Computed values

formula  symmetry  case  method  remark  result  experiment
MnCoPd3Ni3  Pmm2  -  SevenNet-l3i5 (machine-learned potential)  -  arithmetic mean of the Voigt and Reuss shear moduli 69.07 GPa; Hill Young's modulus E_H 180.9 GPa; Poisson's ratio (Hill) 0.309; longitudinal wave velocity of the polycrystalline aggregate 5.060 km s⁻¹; shear sound speed (polycrystalline) 2.659 km s⁻¹; elastic Debye temperature θ_D 377.0 K  -
monoclinic ordered W₀.₅Mo₀.₅O₃  P2₁  +2% [100] uniaxial strain  DFT (PBEsol)  doubtful  electron effective mass 0.42 m₀  -
trigonal BiAlAg₂Co₂  P3m1  -  SevenNet-l3i5 (machine-learned potential)  -  arithmetic mean of the Voigt and Reuss shear moduli 13.67 GPa; Hill Young's modulus E_H 38.59 GPa; elastic tensor component C11 125.0 GPa; elastic tensor component C12 71.52 GPa; elastic tensor component C13 53.47 GPa; elastic tensor component C33 77.70 GPa  -
TiNbCN  P4/mmm  -  DFT (PBE)  -  density of states within about 0.2 eV of the Fermi energy 0.364 states/eV per atom; avg. Fermi velocity v_F 7.501 10⁵ m/s  -
hexagonal ZrCs₂PCl  P6̄m2  -  PET-OMat-S (machine-learned potential)  -  V/N 40.6 Å^3/atom  -
orthorhombic Zr₂PbSrO₆  Pmm2  -  DFT (PBEsol)  doubtful: it includes the strain energy of another functional's geometry  formation enthalpy -3.04 eV/atom  -
rhombohedral ordered AlAs₀.₅Sb₀.₅  R3m  -  DFT (PBE)  -  hole effective mass (harmonic mean over directions) 0.198 m₀  -
MnFeNi  P3m1  -0.75% uniaxial strain along [0001]  PET-OMat-S (machine-learned potential)  -  V/N 10.6 Å^3/atom  -
rhombohedral PbSrF₄  R3̄m  ε_biax = +2% in the (0001) plane, all other strains zero  DFT (PBE)  -  electron effective mass 0.63 m₀  -
cubic PtNa₂H₆  Fm3̄m  -  DFT (PBEsol)  -  static k value 7.2  -
rhombohedral ordered Sn₁.₅Ge₁.₅N₄  R3  -  DFT (PBEsol)  -  formation enthalpy 0.11 eV/atom  -
hexagonal SnC  P6₃mc  -0.8% [11̄00] uniaxial strain  PET-MAD-S 1.6 (machine-learned potential)  -  V/N 16.0 Å^3/atom  -
gamma-TeO₂  -  (100) in-plane biaxial strain of +2%  SevenNet-l3i5 (machine-learned potential)  -  V/N 17.4 Å^3/atom  unstrained TeO2 (P212121): volume = 15.23 Å³/atom (diffraction)
rhombohedral Bi2Se3  R-3m  -  PBE+D3(BJ)  -  mass density 7.749 g/cm3; average distance from each atom to its closest neighbor 2.903 Å; lattice parameter a 4.140 Å; lattice parameter c 28.36 Å; mean first-shell distance ⟨R⟩ for the Se site 2.964 Å  density = 7.68 g/cm³ (paraguanajuatite, single crystal), a = 4.14, c = 28.6 Å (Sb2Te3 type)
monoclinic ordered Sn₀.₅Si₀.₅O₂  Pc  ε_biax = +4.5% in the (001) plane, all other strains zero  DFT (PBEsol)  doubtful  hole effective mass (harmonic mean over directions) 5.287 m₀  -
rhombohedral BAlAsSb  R3m  -  PET-OMat-S (machine-learned potential)  -  incompressibility 76 GPa  -
orthorhombic TiZrN₂I₂  Pmm2  -2.4% [100] uniaxial strain  PBE+D3(BJ)  -  elastic strain energy 6.256 meV/atom; σ_uniaxial (tensile > 0) -3.681 GPa  -
Mg2SnSiN4  I-42m  -  MACE-MPA-0 (machine-learned potential)  -  energy relative to the I4̄ ordering 20.13 meV/atom  -
monoclinic Al₃CuNi₂  Pm  (100) in-plane biaxial strain of +1.5%  DFT (PBEsol)  -  density of states within about 0.2 eV of the Fermi energy 0.405 states/eV per atom; elastic strain energy 2.652 meV/atom; mean in-plane stress (negative in compression) 2.322 GPa  -
GaBCO  -  sheet  DFT (PBEsol)  doubtful  E_vac − E_VBM 6.02 eV  -
cubic NiSe  Fm3̄m  -  DFT (PBEsol)  -  incompressibility 133 GPa  -
cubic BAs  F-43m  -  rev-vdW-DF2  -  V/N 13.9 Å^3/atom  volume = 13.63 Å³/atom (diffraction)
MoSiC2  P-4m2  -  DFT (PBE)  without LO-TO splitting  maximum zone-center phonon frequency (no LO-TO splitting) 702 1/cm  -
orthorhombic WTiSi₄  Amm2  -  MACE-MPA-0 (machine-learned potential)  doubtful: it relaxed to a cell whose proportions differ from the given one's by over 8%  V/N 13.8 Å^3/atom  -
Cu5Zn  P-3m1  -2.4% biaxial strain in the (11-20) plane  DFT (PBE)  -  density of states within about 0.2 eV of the Fermi energy 0.284 states/eV per atom  -
trigonal MoWSSe₃  P3m1  (0001) in-plane biaxial strain of -3%  GFN1-xTB (tight binding)  -  electron effective mass 0.90 m₀  -
tetragonal InCe₂O₂  I4/mmm  -  SevenNet-0 (machine-learned potential)  without LO-TO splitting  maximum zone-center phonon frequency (no LO-TO splitting) 356 1/cm  -
trigonal ordered Mg₀.₂₅Zn₀.₇₅O  P3m1  -1% [0001] uniaxial strain  PET-MAD-S 1.6 (machine-learned potential)  -  elastic strain energy 0.468 meV/atom; σ_uniaxial (tensile > 0) -1.256 GPa  -
orthorhombic PbSn₂Si₅  Cmm2  -  r2SCAN meta-GGA  -  density of states within about 0.2 eV of the Fermi energy 0.044 states/eV per atom  -
fluorite-type SrCl₂  Fm3̄m  applied [110]–[001] shear of +2.25%  GW (G0W0 from PBE)  -  calculated smallest direct gap 7.876 eV  unstrained SrCl2 (Fm-3m): band gap = 7.5 eV (Cl K and L2)
orthorhombic Ti₂SrBaO₆  Pmm2  -  DFT (PBE)  -  V/N 12.8 Å^3/atom  -
orthorhombic ordered Ta₀.₅Nb₀.₅N  Pmm2  (001) in-plane biaxial strain of +3%  PET-OMat-S (machine-learned potential)  -  V/N 11.5 Å^3/atom  -